1. NaSbS2 (C2/c): DFT-LDA mean atomic volume 21.7 Å^3/atom [experiment: NaSbS2 (P-1): volume = 23.95 Å³/atom (diffraction)]
2. Sc3Mn2IrSnGe2 (Amm2, orthorhombic), uniaxial strain ε = +3% along [010]: PBEsol+DMFT maximum long-time d-shell magnetic moment in the paramagnetic phase 3.012 Bohr magnetons, maximum instantaneous local moment of a d shell 3.281 Bohr magnetons
3. Pt2Cu7 (Immm, orthorhombic): r2SCAN meta-GGA elastic-constant Debye temperature T_D 311.4 K
4. Co2Pt2PdNi (P4mm): PBEsol+SOC density of states within about 0.2 eV of the Fermi energy 1.143 states/eV per atom, maximum site-projected spin moment 1.874 Bohr magnetons, maximum absolute local orbital moment 0.093 Bohr magnetons